{"compound": "R8 Ge", "space_group": "R-3", "method": "GFN1-xTB (tight binding)", "average DOS within approximately ±0.2 eV of the Fermi level [states/eV per atom]": 0.089, "Voigt–Reuss–Hill shear modulus [GPa]": 34.15, "Hill-averaged Young's modulus [GPa]": 86.08, "energy relative to the lonsdaleite phase [meV/atom]": 147.1, "VRH Poisson's ratio": 0.260, "Vickers hardness (empirical model) [GPa]": 5.157, "observed": "Ge (Fd-3m): shear modulus 54.8 GPa, Young's modulus 131.6 GPa (isotropic aggregate from single-crystal data), Poisson's ratio 0.207 (isotropic average of measured elastic constants); Ge (diamond, Fd-3m): Knoop hardness 780 kgf/mm² (300 K)"}
{"compound": "CoPtNi2Si4", "space_group": "P21/m", "system": "+1.6% biaxial strain in the (001) plane", "method": "SevenNet-0 (machine-learned potential)", "volume per atom [Å³/atom]": 13.0}
{"compound": "SiC", "space_group": "P6_3/mmc", "method": "MACE-MPA-0 (machine-learned potential)", "structural energy difference relative to the P3m1 form [meV/atom]": 895.6}
{"compound": "SnNiRuSi", "space_group": "Pmn2_1", "method": "PET-MAD-S 1.6 (machine-learned potential)", "volume per atom [Å³/atom]": 15.5}